Calculated properties

GW (G0W0@PBE) gives 1T-SnSSe (external pressure of 2 GPa) a calculated band gap of 1.13 eV. Experimentally, SnSSe (alloy, P-3m1) has a band gap of 1.59 eV (nanostructure, diffuse reflectance).
PET-OMat-S (machine-learned potential) gives GaAlP2 in R3m an elastic constant C44 of 43.38 GPa, a Poisson's ratio (Hill average) of 0.242, a Vickers hardness (empirical estimate) of 7.360 GPa, a longitudinal speed of sound in a polycrystal of 6.741 km/s, a transverse speed of sound in a polycrystal of 3.930 km/s and an elastic Debye temperature of 471.4 K.
MACE-MPA-0 (machine-learned potential) gives Ni3Fe in Pmmn a volume of 11.1 Å³/atom. When Ni3Fe (Pm-3m) is measured, the volume is 11.14 Å³/atom (diffraction).
HSE06@PBE predicts that a freestanding sheet of GaN has an electron affinity of 2.61 eV.
revPBE predicts that Nb3Sn in Pm-3m (remark: doubtful) has a mean Fermi velocity of 2.926 10⁵ m/s.
PBEsol gives Cd6S5Se in Cm (+2% biaxial strain parallel to (001)) a longest distance from Se to its first shell of neighbours of 2.639 Å and a strain normal to the (001) plane of -2.541 %.
PBEsol gives Zn2SSe in P3m1 a lattice constant a of 3.877 Å, a lattice constant c of 25.42 Å, a density of 4.853 g/cm³, a mean distance to the nearest neighbour of 2.356 Å, a shortest distance from S to its first shell of neighbours of 2.312 Å and a longest distance from S to its first shell of neighbours of 2.353 Å.
PBE predicts that Y2Sc2InN5 in I4/mmm has a hole mass (harmonic mean over directions) of 0.390 m_e.
PBE+D3 gives In2GaP3 in Cm (ordered variant in Cm) a calculated band gap of 0.95 eV.
PET-OMat-S (machine-learned potential) predicts that SiGe5N8 in Pm has a formation energy of -0.27 eV/atom.
WC predicts that Fe2PdZn in P4/mmm (remark: not the ground state; doubtful: the average over energy may be far from the value at the Fermi level itself, and can even change the other way) has a density of states within about 0.4 eV of the Fermi level of 1.279 states/eV per atom.
PBEsol gives V2O5 in Pmm2 a volume of 10.4 Å³/atom. In experiments on V2O5 (Pmmn), the volume is 12.91 Å³/atom (diffraction).
LDA predicts that TiMoCN in P3m1 (remark: doubtful: it includes the strain energy of another functional's geometry) has a formation energy of -0.77 eV/atom.
HSE06@PBE predicts that GeSi5 in Imm2 (strained +2.4% in shear between [100] and [001]) has a calculated smallest direct gap of 1.651 eV.
PBE gives Nb4C3N in P-6m2 a volume of 11.4 Å³/atom.
PW91 predicts that NbW2Si6 in C222 (+3% uniaxial strain along [100], other dimensions held) has a density of states within about 0.2 eV of the Fermi level of 0.257 states/eV per atom.
PBEsol gives Sn in Cmmm a density of states within about 0.2 eV of the Fermi level of 0.546 states/eV per atom, a mean Fermi velocity of 13.60 10⁵ m/s, a shear modulus (Hill average) of 13.76 GPa, a Young's modulus (Hill average) of 38.06 GPa, a Poisson's ratio (Hill average) of 0.384 and a longitudinal speed of sound in a polycrystal of 3.210 km/s. Experiment gives Sn (I41/amd) a Young's modulus of 49.9 GPa (cast) and a longitudinal speed of sound of 3380 m/s (293 K). Experiment gives Sn (tetragonal, I41/amd) a shear modulus of 20.4 GPa (polycrystal) and a Poisson's ratio of 0.33 (298 K).
PBEsol gives TiTaSi4 in F222 (+4.5% uniaxial strain along [100]) a volume of 14.5 Å³/atom.
PET-OMat-S (machine-learned potential) gives Co3ZnF8 in P2/m (remark: without LO-TO splitting) a highest zone-center phonon of 496 cm-1.
SevenNet-0 (machine-learned potential) predicts that Ba3Cd3SiGe2 in R32 (remark: without LO-TO splitting) has a highest zone-center phonon of 229 cm-1.
PET-OMat-S (machine-learned potential) predicts that PdPtNi6 in Pmm2 (remark: without LO-TO splitting) has a highest zone-center phonon of 257 cm-1.
optB88-vdW predicts that CrTiNbN3 in P3m1 (-2% biaxial strain in the (0001) plane) has a density of states within about 0.2 eV of the Fermi level of 0.395 states/eV per atom, a spin polarisation near the Fermi level of -8.76 % and a largest spin moment on one atom of 2.174 μB.
SevenNet-0 (machine-learned potential) gives cubic perovskite CsCdF3 in Pm-3m (+1% biaxial strain in the (001) plane) (remark: without LO-TO splitting) a highest zone-center phonon of 338 cm-1.
PBE gives a freestanding sheet of Ga2TeSe (+1.5% uniaxial strain along the shortest lattice vector) a mean distance to the nearest neighbour of 2.540 Å, a height between the outermost atoms of 4.901 Å, a shortest distance from Te to its first shell of neighbours of 2.661 Å, a longest distance from Te to its first shell of neighbours of 2.669 Å and a transverse strain in the plane of -0.336 %.